Computed values

RuCoAl2 (Fm-3m) by DFT (r2SCAN) (remark: doubtful) -> density of electronic states g(E) within roughly 0.2 eV on either side of the Fermi level 0.367 states/eV per atom
K3TaSb2O9 (P-3m1) by MACE-MPA-0+D3(BJ) (machine-learned potential) -> ΔEf -2.2 eV per atom
In7PAs6 (R3), (11-20) biaxial strain, ε = +1.5% by DFT-PBEsol -> ΔE vs. the undeformed cell 3.865 meV atom⁻¹, mean in-plane stress (negative in compression) 1.506 GPa
SiCO4 (P2), (001) biaxial strain, ε = +1.5% by DFT-PBEsol -> longest Si–neighbour distance in the first coordination sphere 1.646 angstrom, strain perpendicular to the (001) plane -0.829 %
In2GaAlSe6 (R3) by SevenNet-l3i5 (machine-learned potential) -> ΔEf -0.5 eV per atom
Ga3AlAs4 (P3m1) by DFT-PBEsol (remark: without LO-TO splitting) -> top zone-centre optical mode 364 1/cm
CoNiSnSi (P4mm), -1.5% biaxial strain in (001), no Poisson relaxation by DFT-PBE (remark: doubtful) -> density of electronic states g(E) within roughly 0.2 eV on either side of the Fermi level 0.620 states/eV per atom
ZrHf2NbN4 (Cmmm) by PET-MAD-S 1.6 (machine-learned potential) -> G_VRH 109.8 GPa, Young's modulus (Voigt–Reuss–Hill average) 283.9 GPa, ν_VRH 0.293, isotropic aggregate VP 5.914 km s⁻¹, polycrystalline transverse sound velocity 3.200 km s⁻¹, elastic-constant Debye temperature TD 470.2 K
Pb2ZrTiO6 (Amm2) by DFT-PBEsol -> ΔEf -2.4 eV per atom
TiHf3C3N (R3m), (0001) biaxial strain, ε = +2% by DFT-PBE -> density of electronic states g(E) within roughly 0.2 eV on either side of the Fermi level 0.145 states/eV per atom, ΔE vs. the undeformed cell 15.58 meV atom⁻¹, mean in-plane stress (negative in compression) 10.35 GPa
3C-SiC (F-43m) by PBE+D4 -> cell volume per atom 10 A^3/atom [experiment: volume 10.35 Å³/atom (diffraction)]
MoSi2C3 (Imm2), -2.25% uniaxial strain along [100], other dimensions held by DFT-PBE -> density of electronic states g(E) within roughly 0.2 eV on either side of the Fermi level 0.378 states/eV per atom, ΔE vs. the undeformed cell 7.109 meV atom⁻¹, stress along the uniaxial loading direction (positive for tension) -8.618 GPa
VSSe (P6_3mc), at the lattice parameters of SnSSe by PBE+D3(BJ) -> total magnetic moment per atom 0.4 μB/atom
NbSi6C7 (R3m), (0001) biaxial strain, ε = -1% by DFT (r2SCAN) -> density of electronic states g(E) within roughly 0.4 eV on either side of the Fermi level 0.165 states/eV per atom, ΔE vs. the undeformed cell 3.827 meV atom⁻¹, mean in-plane stress (negative in compression) -5.784 GPa
Pb2SSe, 2D sheet, in-plane εxx = εyy = +2% by PET-MAD-S 1.6 (machine-learned potential) -> ΔE vs. the undeformed cell 5.748 meV atom⁻¹, mean normal membrane stress (tension positive) 0.920 N/m
GaAl2P3 (P3m1), (11-20) biaxial strain, ε = -1.5% by GW (G0W0 from LDA) -> calculated electronic band gap 2.1 eV
WAs2 (C2/m) by DFT (r2SCAN) -> theoretical density 10.84 g cm⁻³, average nearest-neighbour interatomic distance 2.544 angstrom, unit-cell edge length a 9.076 angstrom, lattice constant b 3.350 angstrom, unit cell dimension c 7.719 angstrom, conventional unit cell angle β 119.4 deg [experiment: a = 9.079, b = 3.318, c = 7.692 Å (on the paper's own axes)]
TiC (Fm-3m), on the lattice of HfC by MACE-MPA-0 (machine-learned potential) (remark: without LO-TO splitting) -> top zone-centre optical mode 157 1/cm
CaHfO2S (P4/mmm) by GW (G0W0 from PBE) -> calculated lowest direct bandgap 4.277 eV
Pb2HfNbO6 (Fm-3m) by DFT-PBE -> density of electronic states g(E) within roughly 0.2 eV on either side of the Fermi level 0.404 states/eV per atom
WMoGe2Si2 (Cm), (010) biaxial strain, ε = -3% by DFT-PBE -> longest Mo–neighbour distance in the first coordination sphere 2.702 angstrom, strain perpendicular to the (010) plane 1.730 %
In2PBr, 2D sheet, in-plane εxx = εyy = +2.4% by HSE06@PBE -> EA 5.4 eV
Ti4CN (I-4m2), uniaxial [100] strain of +2% by DFT-PBE -> calculated electronic band gap 0.0 eV
Ta3SeI7 (P63mc), at 2 GPa by B3LYP -> calculated electronic band gap 1.7 eV